α-PbO2-type manganese(II) fluoride, neutral interstitial hydrogen, supercell size: 24 atoms by r²SCAN => theoretical widest gap near the Fermi level 1.533 eV, theoretical gap between filled and empty levels 1.533 eV; vs expt.: undoped MnF2 (phase not stated): band gap 9.9 eV (polymorph uncertain)
zirconium vanadium iodide ZrVI6 (P-31m), tellurium dopant on an iodine site, sublattice concentration 1/18 by B1WC (remark: not the ground state) => theoretical widest gap near the Fermi level 1.603 eV, theoretical gap between filled and empty levels 1.603 eV, net spin moment of the cell 6 μB, largest spin moment on one atom 2.524 μB
K2ZnSi2O6 (C222_1) by rMS-RPBEl => theoretical widest gap near the Fermi level 4.651 eV, theoretical gap between filled and empty levels 4.651 eV
SnGeSi10 (Pmm2), Al substituting for Si (site 7 of 10), 1 in 20 by mBJ => theoretical widest gap near the Fermi level 0.595 eV, theoretical gap between filled and empty levels 0.000 eV
lithium uranium molybdenum oxide Li2UMo2O10 (P-1) by r2SCAN50 => theoretical widest gap near the Fermi level 8.371 eV, theoretical gap between filled and empty levels 8.371 eV
ordered Sn0.125Si0.875C (C2), neutral vacant carbon site (site 4 of 4), supercell size: 48 atoms by r²SCAN (remark: doubtful: the cell isn't fully relaxed) => theoretical widest gap near the Fermi level 1.293 eV, theoretical gap between filled and empty levels 0.324 eV
magnesium yttrium chromium sulfide Mg2Y3CrS8 (R-3m), arsenic dopant on a sulfur site (next to 1 Mg and 3 Y), sublattice concentration 1/16 by HSE (remark: doubtful: the moment doesn't fit the electron count, so bands are partly filled on this k-mesh) => theoretical widest gap near the Fermi level 0.903 eV, theoretical gap between filled and empty levels 0.000 eV, net spin moment of the cell 6 μB, largest spin moment on one atom 3.072 μB
tantalum cobalt germanide TaCoGe (F-43m) by evGW0@PBEsol => theoretical widest gap near the Fermi level 1.350 eV, theoretical gap between filled and empty levels 1.350 eV
BiSF (P6_3mc) by HSE => theoretical widest gap near the Fermi level 2.346 eV, theoretical gap between filled and empty levels 2.346 eV
ordered Zn0.5Hg0.5S0.5Se0.5 (Cm), gold dopant on a zinc site, with 25% gold and -3% equibiaxial strain parallel to (10-10) in the ordered crystal's frame by HSE => theoretical widest gap near the Fermi level 0.474 eV, theoretical gap between filled and empty levels 0.000 eV
KAlSiO4 (I-4), neutral vacant aluminum site, supercell size: 28 atoms by GGA-PBEsol => theoretical widest gap near the Fermi level 4.372 eV, theoretical gap between filled and empty levels 0.149 eV
cubic BaZrO3 (Pm-3m), Co substituting for Zr, 1 in 8 by r²SCAN (remark: doubtful) => theoretical widest gap near the Fermi level 1.182 eV, theoretical gap between filled and empty levels 0.309 eV; vs expt.: undoped BaZrO3 (cubic perovskite, Pm-3m): band gap 4.8 eV (powder, UV-visible spectroscopy)
ordered Hf0.5Ti0.5SSe, zirconium dopant on a hafnium site in a sheet, sublattice concentration 1/6 by HSE12s => theoretical widest gap near the Fermi level 0.957 eV, theoretical gap between filled and empty levels 0.957 eV
SnSi5C6 (P-4m2), bismuth dopant on a tin site, sublattice concentration 1/4 by HSE => theoretical widest gap near the Fermi level 1.822 eV, theoretical gap between filled and empty levels 0.000 eV
pyrite platinum pernitride, yttrium dopant on a platinum site, sublattice concentration 1/8 by GGA-PBEsol => theoretical widest gap near the Fermi level 0.354 eV, theoretical gap between filled and empty levels 0.000 eV
Mg2Mo3O8 (P63mc), Lu substituting for Mg (4-fold site), 1 in 4 by optB86b-vdW (remark: doubtful: this method may have relaxed the cell to another structure than the given one) => theoretical widest gap near the Fermi level 0.622 eV, theoretical gap between filled and empty levels 0.000 eV
delafossite AgAlO2 (R-3m), Ni substituting for Al, 14.3% Ni by DSH => theoretical widest gap near the Fermi level 2.194 eV, theoretical gap between filled and empty levels 0.000 eV, net spin moment of the cell 1 μB, largest spin moment on one atom 1.652 μB; vs expt.: undoped AgAlO2 (R-3m): optical gap 3.6 eV (powder, diffuse reflectance)
SrZrO3 (Pnma) by DD-RSH-CAM => theoretical widest gap near the Fermi level 6.590 eV, theoretical gap between filled and empty levels 6.590 eV
B-type scandium oxide (C2/m), platinum dopant on a scandium site (site 3 of 3), sublattice concentration 1/12 by HSE => theoretical widest gap near the Fermi level 2.336 eV, theoretical gap between filled and empty levels 2.336 eV, net spin moment of the cell 1 μB, largest spin moment on one atom 0.543 μB; vs expt.: undoped Sc2O3 (Ia-3): band gap 5.9 eV (single crystal)
BeCdGeO4 (I-4), bismuth dopant on a germanium site, sublattice concentration 1/5 by HSE => theoretical widest gap near the Fermi level 1.393 eV, theoretical gap between filled and empty levels 1.034 eV, net spin moment of the cell 1 μB, largest spin moment on one atom 0.181 μB
ordered CdS0.875Se0.125 (Pmm2), copper dopant on a cadmium site (site 2 of 6), sublattice concentration 1/16 by GGA-PBEsol (remark: doubtful: the moment doesn't fit the electron count, so bands are partly filled on this k-mesh) => theoretical widest gap near the Fermi level 0.701 eV, theoretical gap between filled and empty levels 0.000 eV
rubidium lithium thorium oxide Rb2Li2ThO4 (C2/m), nitrogen dopant on an oxygen site (4-fold site), sublattice concentration 1/16 by SOGGA => theoretical widest gap near the Fermi level 2.357 eV, theoretical gap between filled and empty levels 0.687 eV
ordered Mg0.25Cd0.25Zn0.5Te (Pm) by HSE => theoretical widest gap near the Fermi level 1.964 eV, theoretical gap between filled and empty levels 1.964 eV
rubidium thallium cadmium selenide RbTlCdSe2 (C2/m), phosphorus dopant on a selenium site (3-fold site), sublattice concentration 1/12 by HSE => theoretical widest gap near the Fermi level 1.012 eV, theoretical gap between filled and empty levels 0.915 eV, net spin moment of the cell 1 μB, largest spin moment on one atom 0.386 μB